Computed values

## CsCl-type ruthenium aluminide
r2SCAN+SOC results
DOS near E_F (about ±0.2 eV): 0.749 states/eV per atom
⟨v_F⟩: 5.725 10⁵ m/s

## PbCdSeTe (R3m), pressure: 4 GPa
DFT (PBE) results
remark: without LO-TO splitting
highest phonon wavenumber at q = 0 (without LO–TO splitting): 138 cm-1

## K2Ca2AsBi (P4mm), with the lattice vectors of K2Ca2AsSb
DFT (LDA) results
calculated energy gap: 1.35 eV

## GeYSbSe4, nanosheet
HSE06@PBE results
CBM depth below vacuum: 4.39 eV

## Ge2SSe, nanosheet
DFT (LDA) results
a-axis lattice constant: 3.824 Å
b-axis lattice constant: 7.902 Å
mean NN distance: 2.427 Å
thickness t measured between outermost atomic centres: 2.674 Å

## Mg2Cd2SeTe3 (Fmm2)
PET-OMAD-S+D3(BJ) (machine-learned potential) results
bulk modulus B_0: 43 GPa

## Tm2FeC4 (Ibam)
DFT (PBE) results
a-axis lattice constant: 7.439 Å
b-axis lattice constant: 9.423 Å
unit-cell edge length c: 4.972 Å

## Cu3Mg2CdSb4 (P-42m), pressure: 4 GPa
DFT (PBEsol) results
a-axis lattice constant: 5.864 Å
unit-cell edge length c: 6.584 Å
mass density: 6.152 g/cm^3
mean NN distance: 2.622 Å
shortest Sb–neighbor distance in the first coordination shell: 2.528 Å
largest Sb–ligand distance in the first coordination shell: 2.842 Å

## CdGeP2 (cadmium germanium phosphide) (R3m), with the lattice vectors of CdSnP2
DFT (PBEsol) results
mean NN distance: 2.432 Å
average of the 4 shortest interatomic distances from the Ge site: 2.510 Å

## hexagonal gallium phosphide
GW (G0W0@PBE) results
calculated smallest direct gap: 2.020 eV
experimental value: GaP (P63mc): band gap = 2.19 eV (nanostructure, film, 10 K, photoluminescence excitation)

## anatase titanium dioxide
DFT (LDA) results
minimum optical phonon frequency ω_min at the Γ point (imaginary modes negative): 158.4 cm-1

## TaNb3CrN5 (R3m), pressure: 4 GPa
DFT (PBEsol) results
volume: 9.9 Å^3/atom

## BN (boron nitride) (P-6m2), +1.5% (0001) biaxial strain
rev-vdW-DF2 results
remark: doubtful
hole conductivity effective mass (directional harmonic mean): 0.934 m_e

## Li2GaAlO4 (C2/m)
mBJ results
calculated smallest direct gap: 7.031 eV

## fluorite cadmium fluoride (Fm-3m)
revTPSS results
calculated smallest direct gap: 3.659 eV
experimental value: smallest direct gap = 8.4 eV

## Ga2AlSb3 (Pm), under uniaxial strain of +2% in the [001] direction
DFT (r2SCAN) results
volume: 29.5 Å^3/atom